Ru4AlGe3 (space group R3) was studied in r2SCAN meta-GGA, where its total magnetic moment per atom equals 0.00 μ_B/atom. CdSb4Se7 (space group P-3m1) was studied in r2SCAN+rVV10, where its total magnetic moment per atom equals 0.00 μ_B/atom. Within r2SCAN+rVV10, Hf4ZnN2 (space group R-3m) is found to have a total magnetic moment per atom of 0.00 μ_B/atom. Zr4CoNi (space group I422) was studied in r2SCAN meta-GGA, where its total magnetic moment per atom equals 0.00 μ_B/atom. ThNi2Si2 (space group P4/nmm) was studied in r2SCAN meta-GGA, where its total magnetic moment per atom equals 0.00 μ_B/atom. Within HSE06 hybrid DFT, Ag2PbP2O7 (silver lead pyrophosphate) (space group P-1) is found to have a total magnetic moment per atom of 0.00 μ_B/atom. Within r2SCAN meta-GGA, In2SeS2 (space group Cc) is found to have a total magnetic moment per atom of 0.00 μ_B/atom. Within r2SCAN meta-GGA, HfZr3O (space group Pm-3m) is found to have a total magnetic moment per atom of 0.00 μ_B/atom. Y12In11AlS36 (space group Pm) was studied in HSE06+D3, where its total magnetic moment per atom equals 0.00 μ_B/atom. Within r2SCAN+rVV10, La4Pb2Bi (space group I-42d) (remark: the magnetic order is undecided) is found to have a total magnetic moment per atom of 0.12 μ_B/atom. Fe5Co (space group P-3m1) was studied in r2SCAN meta-GGA, where its total magnetic moment per atom equals 2.50 μ_B/atom. Within r2SCAN meta-GGA, MgCd4Te5 (space group I-4m2) is found to have a total magnetic moment per atom of 0.00 μ_B/atom. Within r2SCAN meta-GGA, Ti8C2N3 (space group C2/m) is found to have a total magnetic moment per atom of 0.00 μ_B/atom. Sr3V5O12 (space group Ia-3d) was studied in r2SCAN meta-GGA, where its total magnetic moment per atom equals 0.35 μ_B/atom. TcFe4Al (space group P-1) was studied in r2SCAN meta-GGA, where its total magnetic moment per atom equals 1.65 μ_B/atom. Within r2SCAN meta-GGA, kagome iron germanide (remark: the magnetic order is undecided) is found to have a total magnetic moment per atom of 0.00 μ_B/atom. Experimentally, FeGe (cubic B20, P213) has a saturation moment per atom of 0.5 μB. FeCo3B4 (space group Pm) was studied in r2SCAN meta-GGA (remark: the magnetic order is undecided), where its total magnetic moment per atom equals 0.13 μ_B/atom. Within r2SCAN meta-GGA, Sr2BeN2 (space group I4/mmm) is found to have a total magnetic moment per atom of 0.00 μ_B/atom. RuSn (space group P2_13) was studied in r2SCAN meta-GGA, where its total magnetic moment per atom equals 0.00 μ_B/atom. Within r2SCAN meta-GGA, Zr3Tc2Ag (space group P4/mmm) is found to have a total magnetic moment per atom of 0.00 μ_B/atom. Within r2SCAN meta-GGA, CaTa2N4 (space group Cmcm) is found to have a total magnetic moment per atom of 0.00 μ_B/atom. GdHg3 (space group P6_3/mmc) was studied in r2SCAN meta-GGA, where its total magnetic moment per atom equals 0.00 μ_B/atom. Ca7TeBr12 (space group R-3) was studied in r2SCAN+rVV10, where its total magnetic moment per atom equals 0.00 μ_B/atom. Within rev-vdW-DF2, NbWS4 (space group Pmmn) is found to have a total magnetic moment per atom of 0.00 μ_B/atom.